Calculations on Zr2Ni2GeSb (No. 122) with MACE-MPA-0 (machine-learned potential) yield a C44 of 79.91 GPa, an isotropic Poisson ratio (VRH) of 0.279, an isotropic aggregate VP of 5.871 km s⁻¹, an isotropic aggregate VS of 3.252 km s⁻¹ and a Debye temperature from elastic wave velocities of 411.1 K.
Calculations on spinel CdGa2O4 (No. 227) (at 4 GPa) with CHGNet 0.3.0 (machine-learned potential) yield an incompressibility of 169 GPa.
With vdW-DF-C09, we obtain for Mo3PbO8 (No. 71) a total magnetic moment per atom of 0.2 μB per atom.
With PBEsol, we obtain for CeNi (No. 63) an isotropic aggregate VS of 1.035 km s⁻¹ and a Debye temperature from elastic wave velocities of 130.9 K.
Calculations on Ni7Pb (No. 187) with SevenNet-0 (machine-learned potential) yield a C44 of 49.94 GPa, an isotropic Poisson ratio (VRH) of 0.359, an isotropic aggregate VP of 4.587 km s⁻¹, an isotropic aggregate VS of 2.148 km s⁻¹ and a Debye temperature from elastic wave velocities of 311.8 K.
Experiment gives C4H5F2NO2 (P21/c) at ambient pressure a volume of 9.49 Å³/atom (293 K, diffraction). Calculations on C4H5F2NO2 (P21/c) (at 1.5 GPa) with r2SCAN+D3(BJ) yield a volume per atom of 8 Å3/atom.
Calculations on Sn5C4O (No. 71) with r2SCAN yield a longest C–X distance (X = first-shell neighbor) of 2.515 Å.
Calculations on Hf3Mo2C2N3 (No. 160) (at 2.5 GPa) with PBEsol yield a theoretical energy gap of 0.0 eV.
With HISS, we obtain for NbAg2 (No. 71) a N(E) within ~0.2 eV of EF of 0.237 states/eV per atom.
With GFN1-xTB (tight binding), we obtain for Ge7Si6C3 (No. 160) (at 3 GPa) a N(E) within ~0.4 eV of EF of 0.116 states/eV per atom.
Calculations on B2S2O9 (No. 5) (+0.5% biaxial strain in the (001) plane) with mTASK yield a mh* (harmonic average over directions) of 2.886 m_e.
Calculations on MnAu3Ga (No. 11) with HSE06 yield a total magnetic moment per atom of 0.9 μB per atom.
Calculations on PrNi5 (No. 191) (+2.4% biaxial strain in the (0001) plane, other dimensions held) with MGGAC (remark: doubtful) yield a total magnetic moment per atom of 0.6 μB per atom.
Calculations on V4Mo3Ru (No. 123) with LDA yield a R at 589 nm of 64.09 %, a n(589 nm) of 3.821, an optical extinction coefficient at a wavelength of 589 nm of 4.396, a n(193 nm) of 0.782 and an optical extinction coefficient at a wavelength of 193 nm of 2.957.
With r2SCAN+D3(BJ)+SOC, we obtain for delafossite CuInO2 (No. 166) (+4.5% shear strain between [1-100] and [11-20]) (remark: doubtful) a mh* (harmonic average over directions) of 2.262 m_e.
As measured, unstrained SnO2 (P42/mnm) has a band gap of 3.6 eV (300 K, optical). With PBEsol, we obtain for SnO2 (No. 136) (on the lattice of TiO2) a theoretical direct band gap of 2.884 eV.
With PET-OMat-S (machine-learned potential), we obtain for Ru2CoNi2Al3 (No. 160) (+2% uniaxial strain along [1-100]) a strain-induced change in total energy of 2.751 meV per atom and a uniaxial stress σ (positive in tension) of 3.365 GPa.
With HSE06+BSE, we obtain for C6H12N3OP (R3m) (at 2 GPa) an exciton binding energy (lowest direct state) of 1.276 eV, a spectral position of the lowest-energy bright exciton of 4.981 eV and a n_BSE(589 nm) of 1.803.
With r2SCAN, we obtain for Cd3SnSe4 (No. 121) an enthalpy of formation of -0.6 eV per atom.
Calculations on Hf2Co2Ag (No. 127) with LDA yield a N(E) within ~0.2 eV of EF of 0.832 states/eV per atom.
Calculations on BaMgZn2 (No. 160) with vdW-DF-cx yield a N(E) within ~0.2 eV of EF of 0.717 states/eV per atom and an avg. Fermi velocity vF of 3.976 10⁵ m/s.
With G0W0+BSE, we obtain for InB2N3 (P63/m) a n_BSE(589 nm) of 2.429.
With GFN1-xTB (tight binding), we obtain for a sheet of TiSSe (+1% uniaxial strain in its plane, at right angles to a shortest lattice vector) a strain-induced change in total energy of 0.341 meV per atom and a 2D uniaxial stress σ (positive in tension) of 0.379 N/m.
With r2SCAN, we obtain for Ca3Au2AgTl3 (P-62m) (+3% biaxial strain in the (0001) plane, other dimensions held) a nearest-neighbor distance averaged over all atoms of 3.072 Å, a shortest center-to-vertex distance in the Ca coordination polyhedron of 3.199 Å and a longest Ca–X distance (X = first-shell neighbor) of 3.856 Å.